DFT results

Crystal, Space group, Case, measured, Functional, Remark, Result
PbFe2TiO6, R3, -, -, SevenNet-l3i5 (machine-learned potential), without LO-TO splitting, maximum zone-center phonon frequency (no LO-TO splitting) 628 1/cm
rhombohedral MgI2, "R-3m, #166", -1.5% (0001) biaxial strain, -, r2SCAN+rVV10, -, "strain energy per atom 3.225 meV atom⁻¹; average in-plane normal stress (+ tensile, − compressive) -0.996 GPa"
rhombohedral FeScO3, "R-3, #148", -, -, SevenNet-0 (machine-learned potential), without LO-TO splitting, maximum zone-center phonon frequency (no LO-TO splitting) 599 1/cm
hexagonal GaInO3, "P63/mmc, #194", -, volume = 11.42 Å³/atom (diffraction), PBEsol, -, atomic volume 11.6 Å^3/atom